Crystal, Symmetry, Case, Method, Result, measured
Ge10Si7, #166, -, DFT-HSE06, volume 24.9 Å³/atom, -
AuZn3, Pm-3n, (211) surface, DFT-r2SCAN, E_vac − EF 4.21 eV, -
KPd2, #194, -, DFT-r2SCAN, volume 20.0 Å³/atom, -
Cs4Tl2PbHg8CdS16, #22, -, DFT-r2SCAN, net magnetization 0.00 μB/atom, -
GaS, C2/m, -, DFT-r2SCAN, E_f -0.74 eV atom⁻¹, "GaS (P63/mmc): formation enthalpy -210 kJ/mol (298 K, thermochemical tables)"
SrAu2TiO4, C2/c, -, DFT-HSE06, "computed smallest direct band-gap energy Eg,dir 2.76 eV; computed band gap with SOC 2.44 eV; theoretical density 8.16 g/cc; decomposition energy ΔEd (compound minus competing phases) 141 meV per atom", -
MgCuGaSn3As6, #4, element: Sn, "r2SCAN+rVV10, calibrated", tin-119 chemical isomer shift 1.99 mm/s, -
CaSnTeO6, #149, ion: Mn2+, "a hybrid's calculation of manganese's light (HSE06 ΔSCF on r2SCAN+U's structure, scaled to measurement)", Mn²⁺ emission energy 2.49 eV, -